NaMn4O8 in R-3m by PBEsol => volume per atom 12 Å³/atom
cubic titanium monocarbide, under 7.5 GPa pressure by PBEsol => volume per atom 10 Å³/atom; vs expt.: TiC (Fm-3m) at ambient pressure: volume = 10.13 Å³/atom (diffraction)
SnGeO4 in Cmmm, +2.4% uniaxial strain along [010] by PET-OMat-S (machine-learned potential) => volume per atom 11 Å³/atom
SiO2 in C2, -2% biaxial strain in the (001) plane by PBE => volume per atom 17 Å³/atom; vs expt.: unstrained SiO2 (P3121): volume = 12.58 Å³/atom (diffraction)
trigonal MgCdNF in #156, +1.5% (0001) biaxial strain by PBEsol => volume per atom 15 Å³/atom
cubic BaTiO3 in Pm-3m, +1% uniaxial strain along [110] by PET-MAD-S 1.6 (machine-learned potential) => volume per atom 13 Å³/atom; vs expt.: unstrained BaTiO3 (Pm-3m): volume = 13.14 Å³/atom (298 K, diffraction)
hexagonal WSeTe in #186 by r²SCAN+D3(BJ) => volume per atom 23 Å³/atom
tetragonal InGaBi2 in #123, +4.5% (001) biaxial strain by LDA => volume per atom 27 Å³/atom
Li2NbTaO6 in R3 by SevenNet-0 (machine-learned potential) => volume per atom 12 Å³/atom
B20 cobalt monosilicide, +0.5% (001) biaxial strain by GFN1-xTB (tight binding) => volume per atom 12 Å³/atom
monoclinic MnC2O6 in #14 by PBE+D3(BJ) => volume per atom 14 Å³/atom; vs expt.: MnC2O6 (C2/c): volume = 14.68 Å³/atom (diffraction)
ZnO (zinc(II) oxide) by PBE+D3(BJ) => volume per atom 12 Å³/atom; vs expt.: volume = 11.90 Å³/atom (293 K, diffraction)